First-principles data

galena (lead sulfide) (space group Fm-3m, No. 225) was studied in r2SCAN, where its atomic volume equals 26.4 Å3/atom. Experiment gives PbS (Fm-3m) a volume of 25.91 Å³/atom (150 K, diffraction).
Within SevenNet-l3i5+D3(BJ) (machine-learned potential), trigonal AlInN2 (space group P3m1, No. 156) is found to have an atomic volume of 13.0 Å3/atom.
Within LDA, CsHF2 (space group I4/mcm) is found to have an atomic volume of 16.5 Å3/atom.
Within EAM (force field), NiCu (space group P-6m2) is found to have an atomic volume of 11.5 Å3/atom.
Within LDA, tetragonal cupric oxide (space group P42/mmc, No. 131) is found to have an atomic volume of 10.3 Å3/atom. Experimentally, CuO (C2/c) has a volume of 9.85 Å³/atom (diffraction).
Within r2SCAN, orthorhombic La2BC3 (space group Amm2, No. 38) is found to have an atomic volume of 18.0 Å3/atom.
Within LDA, trigonal ZnMg2O3 (space group P-3m1, No. 164) is found to have an atomic volume of 9.2 Å3/atom.
cubic SrBa (space group Pm-3m, No. 221) was studied in LDA, where its atomic volume equals 51.0 Å3/atom.
Within PBEsol, cubic Li3Na5O4 (space group P-43m, No. 215) is found to have an atomic volume of 12.1 Å3/atom.
Within PBE, rhombohedral MgCdSSe (space group R3m, No. 160) is found to have an atomic volume of 26.3 Å3/atom.
Within PBE, Ta3Ti (space group Fm-3m) is found to have an atomic volume of 18.0 Å3/atom.
FeB-type hafnium monosilicide (space group Pnma, No. 62) was studied in r2SCAN, where its atomic volume equals 16.9 Å3/atom. Experiment gives it a volume of 16.97 Å³/atom (diffraction).